DFT results

- AgAlO$_{2}$ (silver aluminum oxide) (I$\bar{4}$2d), (110)-oriented surface, 7.0 Å thick film: DFT-HSE06 computed direct band gap 2.965 eV
- ZrSnO$_{4}$ (zirconium tin oxide) (C2/c): HISS computed direct band gap 6.248 eV
- wolframite-type GaTaO$_{4}$ (P2/c): DFT-HSE06 computed direct band gap 5.413 eV
- Ge$_{6}$SiC (R3m), (11$\bar{2}$0)-oriented surface, 9.5 Å thick film: DFT-HSE06 computed direct band gap 0.456 eV
- Ge$_{3}$Se$_{2}$Te (P2$_{1}$/m), (010)-oriented surface, 10.1 Å thick film: DFT (LDA) computed direct band gap 0.565 eV
- GaAl$_{3}$As$_{3}$Sb (P3m1), (11$\bar{2}$0)-oriented surface, 10.2 Å thick film: MS-PBEl computed direct band gap 1.451 eV
- SrTlO$_{2}$Br (P2$_{1}$/m), (010)-oriented surface, 4.4 Å thick film: DFT-r2SCAN computed direct band gap 2.936 eV
- MgZnO$_{2}$ (magnesium zinc oxide) (Pmma), (100)-oriented surface, 6.4 Å thick film: HSE12 computed direct band gap 4.380 eV [experimental value: MgZnO2 (alloy, P63mc): band gap 4.5 eV (film)]
- Sr$_{4}$CaS$_{5}$ (strontium calcium sulfide) (I4/mmm): BLYP computed direct band gap 2.600 eV
- LaInO3 (P21/m), (010) surface, 8.2 Å film: HISS+SOC computed direct band gap 4.707 eV
- BiAlO$_{3}$ (bismuth aluminum oxide), (100) thin film, ca. 8 Å thick, in the ordered crystal's own setting, outermost Bi sites occupied by Y: DFT-HSE06 computed direct band gap 3.985 eV
- Ti$_{3}$Pt$_{2}$NiGe$_{3}$ (titanium platinum nickel germanide) (P3m1), (11$\bar{2}$0)-oriented surface, 8.2 Å thick film: r2SCAN+rVV10 (remark: doubtful: the gap is so narrow that the bands may be crossed or inverted) computed direct band gap 0.182 eV
- Cd$_{2}$HgTe$_{3}$ (cadmium mercury telluride) (Imm2), (010)-oriented surface, 6.9 Å thick film: DFT-HSE06 computed direct band gap 1.844 eV
- AlBiSe (P21/m), sheet, 2 layers: HSE06+D3 computed direct band gap 1.607 eV
- K$_{2}$AgVS$_{4}$ (potassium silver vanadium sulfide) (Fddd), (010)-oriented surface, 12.8 Å thick film: HISS computed direct band gap 2.358 eV
- Pb$_{2}$SeTe (I4$_{1}$/amd), (100)-oriented surface, 12.6 Å thick film: DFT-HSE06 computed direct band gap 1.405 eV [experimental value: bulk PbSe0.5Te0.5 (alloy, Fm-3m): band gap 0.3 eV (300 K, optical gap)]
- ZnCN$_{2}$ (I$\bar{4}$2d): HISS computed direct band gap 5.912 eV
- Tl2Cu2HfSe4 (C2/m), (010) surface, 5.8 Å film: HISS+SOC computed direct band gap 1.847 eV
- CaO3 (Aea2), (100) surface, 11.3 Å film: DFT-PBEsol computed direct band gap 2.220 eV
- rutile HfO$_{2}$ (P4$_{2}$/mnm), (001)-oriented surface, 4.8 Å thick film: HSE06@PBE computed direct band gap 4.114 eV [experimental value: bulk HfO2 (phase not stated): smallest direct gap 5.9 eV]
- Ti$_{2}$Pt$_{3}$Se$_{10}$ (titanium platinum selenide) (C2/m): HSE12 computed direct band gap 0.772 eV
- In$_{3}$AlAs$_{2}$Sb$_{2}$ (P3m1), (11$\bar{2}$0)-oriented surface, 10.9 Å thick film: DFT-PBEsol computed direct band gap 0.790 eV
- CaBiO$_{2}$I (I4mm), (100)-oriented surface, 6.0 Å thick film: DFT-r2SCAN computed direct band gap 0.854 eV
- AlGaN2 (P3m1), (11-20) surface, 4.7 Å film: HSE06@PBE computed direct band gap 2.792 eV
- In2Te5 (C2/m): HSE06+D3 computed direct band gap 1.746 eV
- Sn$_{2}$S$_{3}$Se (Cm), two-dimensional crystal, 2 ML: DFT (LDA) computed direct band gap 0.969 eV
- Ca2PbSnO6, (010) film, about 12 Å thick (on the ordered crystal's own axes), with Se for the outermost O: DFT-HSE06 computed direct band gap 1.757 eV
- BaCuPS$_{4}$ (I$\bar{4}$), (100)-oriented surface, 13.5 Å thick film: AM05 computed direct band gap 2.403 eV
- BaCuBiTe$_{3}$ (barium copper bismuth telluride) (P2$_{1}$/m): HLE16 computed direct band gap 1.175 eV
- GaAl$_{4}$P$_{2}$Sb$_{3}$ (Cm), (010)-oriented surface, 4.2 Å thick film: DFT-HSE06 computed direct band gap 2.327 eV
- double perovskite Ca$_{2}$MgWO$_{6}$, (010)-oriented surface, 11.1 Å thick film: r2SCAN+D3(BJ)-ATM computed direct band gap 2.522 eV
- MgZn2O3 (Pmn21): DFT (LDA) computed direct band gap 1.212 eV [experimental value: MgZn2O3 (alloy, P63mc): band gap 3.99 eV (film, optical transmission)]